DFT results

When the (010) face of Ni2 Ti13 (space group P-1) (12.8-Å-thick slab) is calculated with HISS, the computed E_gap is 0.00 eV.
We ran PBEsol on the (001) face of Ag1 W1 (space group Cmme) (9.3-Å-thick slab) and found that its computed E_gap is 0.00 eV.
When the (010) face of P1 Rh1 Ta1 (space group Pnma) (3.7-Å-thick slab) is calculated with rev-vdW-DF2, the computed E_gap is 0.00 eV. Measurements on bulk P1 Rh1 Ta1 (C37 (Co2Si type), Pnma) find a band gap of 0 eV (a metal, no gap).
When Ga2 Mg1 (space group P63/mmc) is calculated with HSE06, the computed E_gap is 0.00 eV.
When the (11-20) face of Al2 Ga3 P3 Sb2 (space group R3m) (8.1-Å-thick slab) is calculated with HSE06, the computed E_gap is 1.50 eV.
We ran HSE06+D3 on an isolated sheet of Ga6 In2 S1 Se7 (space group Cm) (number of layers: 2) and found that its computed E_gap is 2.37 eV.
When the (001) surface of Rh5CuAl6 (space group Immm) (19.1 Å film) is calculated with HSE06, the computed E_gap is 0.00 eV.
We ran EV93 on the (110) face of Ga1 Rh1 Sb1 (space group F-43m) (6.5-Å-thick slab) and found that its computed E_gap is 0.00 eV.
When the (010) surface of Pt3In2Sb (space group Cmcm) (3.5 Å film) is calculated with PBEsol, the computed E_gap is 0.00 eV.
We ran PBEsol on Ag3 La1 Sb2 (space group P-3m1) and found that its computed E_gap is 0.00 eV.
When the (10-10) face of Co3 Ru1 (space group P-3m1) (6.7-Å-thick slab) is calculated with r²SCAN, the computed E_gap is 0.00 eV.
When Hf1 Pt2 S6 (space group R-3) is calculated with HSE06+D3, the computed E_gap is 2.28 eV.
We ran HSE06 on the (110) face of At2 Bi3 Li1 O4 (space group Amm2) (4.0-Å-thick slab) and found that its computed E_gap is 2.71 eV.
We ran HSE06 on the (100) face of Au5 Ta1 (space group C2/m) (11.9-Å-thick slab) and found that its computed E_gap is 0.00 eV.
We ran PBEsol on half-Heusler TaIrGe and found that its computed E_gap is 0.90 eV. Experiment gives it a band gap of 1.64 eV (cubic half-Heusler (LiAlSi-type), ceramic, 300 K, UV-vis diffuse reflectance).
When the (010) face of Cr1 Ir5 (space group Cmmm) (5.7-Å-thick slab) is calculated with HSE12, the computed E_gap is 0.00 eV.
When Hg3 Se4 Te4 Zn5 (space group Cm) is calculated with B1WC, the computed E_gap is 0.54 eV.
We ran HSE12s on the (11-20) face of Cd1 K4 Mg1 Sn2 (space group P-6m2) (13.0-Å-thick slab) (remark: doubtful: the gap is so narrow that the bands may be crossed or inverted) and found that its computed E_gap is 0.13 eV.
We ran vdW-DF3-opt1 on the (001) surface of cubic Zr2C (space group Fd-3m) (7.0 Å film) and found that its computed E_gap is 0.00 eV.
When Ni2Se3 (space group R-3) is calculated with PBEsol+DMFT, the computed E_gap is 0.00 eV.
We ran LDA on Ag3 In1 (space group I4/mmm) and found that its computed E_gap is 0.00 eV.
We ran HSE06 on the (001) face of Co1 Nb1 (space group Pnma) (7.5-Å-thick slab) and found that its computed E_gap is 0.00 eV.
We ran BLYP on Co1 Rh2 S4 (space group Fd-3m) and found that its computed E_gap is 0.00 eV.
When Pd2SeS3 (space group Pc) is calculated with HSE06, the computed E_gap is 0.86 eV.
When Ba2 Ge4 Pb1 Rh2 Sn1 (space group Amm2) is calculated with r²SCAN, the computed E_gap is 0.00 eV.
When the (11-20) face of As1 Au2 P1 Sr2 (space group P-6m2) (8.8-Å-thick slab) is calculated with sX-LDA, the computed E_gap is 0.74 eV.
We ran r²SCAN+rVV10 on Ge2 Pd5 Pt3 Si4 Sn2 Zr8 (space group Cm) and found that its computed E_gap is 0.76 eV.
We ran LDA on the (010) face of As4 In5 P1 (space group Imm2) (10.7-Å-thick slab) and found that its computed E_gap is 0.62 eV.
We ran r²SCAN on Hg1 I4 Sn1 Tl2 (space group C2/m) and found that its computed E_gap is 1.78 eV.
When Y6Pd4MgGa (space group I4/mmm) is calculated with HSE06, the computed E_gap is 0.00 eV.
We ran HSE06 on Li8Te3SeO16 (space group P2) and found that its computed E_gap is 3.93 eV.
We ran PBEsol on the (11-20) face of Al4 Ge2 Rh1 Y1 (space group R-3m) (8.2-Å-thick slab) and found that its computed E_gap is 0.00 eV.